| Crystal | Symmetry | Case | Theory | Remark | Result | observed |
|---|---|---|---|---|---|---|
| Cs2NaInI4 | P2/m | - | DFT-r2SCAN | - | mean electron effective mass 0.57 m_e | - |
| TiAuIn₂ intermetallic | P4/mmm | - | HISS+SOC | - | density of states within about 0.2 eV of the Fermi level 0.447 states/eV per atom; mean Fermi velocity 5.481 10⁵ m/s | - |
| Ir₂SOCl₂ | Pm | - | HSE06+D3 | - | density 7.898 g/cm³; mean distance to the nearest neighbour 2.213 Å; mean distance from S to its 3 nearest neighbours 2.310 Å; mean distance from O to its 3 nearest neighbours 2.087 Å | - |
| LuRhPtAu intermetallic | Pmmm | with the lattice vectors of ScRhPtAu | DFT-HSE06 | - | theoretical band gap 0.00 eV | - |
| MgLaPd₂Ga intermetallic | I4̄m2 | - | DFT-HSE06 | - | volume 20.7 Å³/atom | - |
| hexagonal ZnS | - | +2.25% [11̄00] uniaxial strain | Stillinger-Weber (force field) | - | energy relative to the unstrained cell 1.815 meV/atom; uniaxial stress, positive in tension 1.355 GPa | - |
| Ga₃AlN₃Sb | Cm | biaxial ε∥ = -1.2%, (001) plane | DFT-HSE06 | doubtful | theoretical band gap 0.25 eV | - |
| beryllium zinc telluride BeZnTe₂ | R3m | biaxial ε∥ = +2.4%, (0001) plane | DFT-r2SCAN | - | theoretical smallest direct gap 2.306 eV | - |
| CoInSb | F-43m | - | MACE-MPA-0 (machine-learned potential) | without LO-TO splitting | highest zone-center phonon frequency 159 cm-1 | - |
| TaSn₃S₅Te₂Se | Pm | - | DFT-r2SCAN | - | density of states within about 0.4 eV of the Fermi level 0.197 states/eV per atom | - |
| Li2GaAlSe2S2 | C2 | on the lattice of Li2InAlSe2S2 | DFT-PBEsol | without LO-TO splitting | highest zone-center phonon frequency 406 cm-1 | - |
| rhombohedral KNbO₃ | R3m | under biaxial strain of +1% in the (101̄0) plane, other dimensions fixed | DFT-HSE06 | - | theoretical band gap 3.78 eV | - |
| wurtzite GaP | - | -0.8% [112̄0] uniaxial strain | DD-RSH-CAM | - | theoretical smallest direct gap 2.230 eV | GaP (P63mc): band gap = 2.19 eV (nanostructure, film, 10 K, photoluminescence excitation) |
| rubidium potassium sodium bromide RbK₂NaBr₄ | P2/m | - | DFT-r2SCAN | - | shortest distance from Br to its first shell of neighbours 3.142 Å; longest distance from Br to its first shell of neighbours 3.411 Å | - |
| In2Ga4NP4As | P1 | +0.5% biaxial strain in the (100) plane | DFT-HSE06 | - | theoretical smallest direct gap 1.008 eV; energy relative to the unstrained cell 0.510 meV/atom; mean in-plane stress, positive in tension 0.790 GPa | - |
| SrZnPd₄ intermetallic | Cmmm | - | DFT-HSE06 | - | formation energy -0.68 eV/atom | - |
| In2Ga3P4Sb | R3m | -1.6% biaxial strain in the (0001) plane | SOGGA | - | energy relative to the unstrained cell 5.912 meV/atom; mean in-plane stress, positive in tension -2.472 GPa | - |
| TiZr | P21/m | on the lattice of TiTa | DFT-PBEsol | - | mean distance to the nearest neighbour 2.735 Å; mean distance from the Zr site to its 14 nearest neighbours 3.013 Å | - |
| ZnHg4Se2Te3 | I-4m2 | - | DFT-PBEsol | - | elastic constant C44 21.04 GPa; Poisson's ratio (Hill average) 0.355; longitudinal speed of sound in a polycrystal 2.972 km/s; transverse speed of sound in a polycrystal 1.410 km/s; elastic Debye temperature 150.5 K | - |
| zirconium nickel silicide ZrNiSi | P4/nmm | - | DFT-HSE06 | - | density of states within about 0.2 eV of the Fermi level 0.383 states/eV per atom | - |
| Ba₂HfTiRh₂P₄ | C222 | - | HISS+SOC | - | density of states within about 0.2 eV of the Fermi level 0.292 states/eV per atom | - |
| NbIrRhPt intermetallic | Pmmm | - | DFT-PBEsol | - | Poisson's ratio (Hill average) 0.268; longitudinal speed of sound in a polycrystal 5.667 km/s; transverse speed of sound in a polycrystal 3.191 km/s; elastic Debye temperature 431.3 K | - |
| K2AlInO4 | P2/m | - | MVS | - | theoretical smallest direct gap 4.153 eV | - |
| Mg₃Au₂Cu intermetallic | Cmmm | - | AM05 | - | theoretical band gap 0.00 eV | - |
| barium strontium oxide BaSr₃O₄ | Pm3̄m | biaxial ε∥ = -1%, (001) plane | HISS | - | theoretical band gap 4.46 eV | - |
| lead cadmium tin sulfide Pb₂CdSnS₄ | R3m | - | BLYP | - | volume 27.5 Å³/atom | - |
| 3R-MoSe2 | R3m | +1.2% biaxial strain in the (0001) plane | r²SCAN+D3(BJ) | - | strain normal to the (0001) plane -0.730 % | - |
| AgSn₂ intermetallic | Fm3̄m | biaxial ε∥ = +1.6%, (111) plane | DFT-r2SCAN | - | volume 25.4 Å³/atom | - |
| Sb4BNAs4 | I-4 | - | r²SCAN+rVV10 | doubtful: it includes the strain energy of another functional's geometry | formation energy 0.25 eV/atom | - |
| B₄SbAs₃ | P4̄3m | - | DFT (LDA) | - | theoretical band gap 0.97 eV | - |
| Ti3Co2Ag3 | P-62m | - | EAM (force field) | without LO-TO splitting | highest zone-center phonon frequency 284 cm-1 | - |
| cesium potassium lithium phosphide Cs₃KLi₂P₂ | Pm | - | DFT-r2SCAN | - | shortest distance from Cs to its first shell of neighbours 3.576 Å; longest distance from Cs to its first shell of neighbours 4.641 Å | - |